BaZrPt in P4/nmm
functional: DFT-HSE06
remark: without LO-TO splitting
highest Γ-point phonon frequency: 199 cm⁻¹

YNbSi in P4/nmm
functional: LAK
computed bandgap energy: 0.00 eV

sodium bismuth titanate in Imm2
functional: DFT-PBEsol
remark: doubtful
CBM effective mass: 0.91 m_e

intermetallic HfRh2Pd in P4/mmm
functional: DFT-HSE06
B_0: 225 GPa

ordered CdCl1.5Br0.5 in Pmm2
functional: TPSSh
computed lowest direct band-gap energy E_dir: 3.643 eV

lanthanum bismuth scandium oxide (LaBiSc2O6) in R3
functional: DFT (LDA)
enthalpy of formation: -3.33 eV atom⁻¹

tellurium dioxide in Fdd2, (001) plane strained biaxially by +2%
functional: DFT-PBEsol
ε(0): 21.1
experiment: unstrained TeO2 (P41212): static permittivity = 23.4 (single crystal, 298 K)

silver indium telluride in R3m
functional: DFT-r2SCAN
minimum optical phonon frequency ω_min at the Γ point (imaginary modes negative): 25.99 cm⁻¹

TaVN in P-3m1
functional: DFT-HSE06
computed bandgap energy: 0.00 eV

InAl4N2Sb3 in R3m
functional: PET-OMat-S (machine-learned potential)
minimum optical phonon frequency ω_min at the Γ point (imaginary modes negative): 31.78 cm⁻¹

yttrium indium bismuth oxide (Y6InBiO2) in Fm-3m, ε = +1% along [110], all other strain components zero
functional: DFT-HSE06
minimum optical phonon frequency ω_min at the Γ point (imaginary modes negative): 63.15 cm⁻¹

ordered Sc0.75In0.25N in Pmmm
functional: DFT-HSE06
computed lowest direct band-gap energy E_dir: 1.814 eV

silver potassium hydride (AgKH2) in R3m
functional: DFT-PBEsol
remark: without LO-TO splitting
highest Γ-point phonon frequency: 1033 cm⁻¹

barium zirconium nitride (BaZrN2) in P4/nmm, at 8 GPa
functional: DFT-HSE06
computed lowest direct band-gap energy E_dir: 1.972 eV
experiment: BaZrN2 (P4/nmm) at ambient pressure: smallest direct gap = 1.99 eV (298 K, diffuse reflectance)

Nb4Se5STe2 in P1
functional: HSE06+D3(BJ)
density of electronic states g(E) within roughly 0.4 eV on either side of the Fermi level: 0.460 states/eV per atom

Ca2Cu4Te3Se in Cm, at 6 GPa
functional: DFT-HSE06
minimum optical phonon frequency ω_min at the Γ point (imaginary modes negative): 40.98 cm⁻¹

vanadium niobium silicide (V4NbSi4) in I4/m
functional: DFT (LDA)
remark: doubtful: it includes the strain energy of another functional's geometry
enthalpy of formation: -0.11 eV atom⁻¹

intermetallic TiCoPtGa in I-4m2, at 8 GPa
functional: DFT-r2SCAN
relative volume change: -3.485 %

Ag5Al in P4/mmm, -1.5% uniaxial strain along [100]
functional: DFT-HSE06
computed bandgap energy: 0.00 eV

NiCu8 in I4/mmm
functional: DFT-PBEsol
B_0: 176 GPa

tin germanide (SnGe5) in P3m1, at 3 GPa
functional: DFT-PBEsol
minimum optical phonon frequency ω_min at the Γ point (imaginary modes negative): 40.89 cm⁻¹

Li2TlAsI6 in R-3, -1% uniaxial strain along [0001]
functional: DFT-r2SCAN
cell parameter a: 7.378 Å
cell parameter along the c axis: 24.05 Å
ρ: 4.634 g/cm^3
mean nearest-neighbour (NN) spacing: 2.957 Å
shortest As–neighbor distance in the first coordination shell: 2.883 Å
maximum first-shell As–neighbour separation r_max: 2.883 Å

tantalum tungsten molybdenum nitride (TaW2MoN4) in Pmm2
functional: vdW-DF2
V/N: 11.2 Å3/atom

Cu2GaAlO4 in P-6m2
functional: DFT-PBEsol
CBM effective mass: 0.65 m_e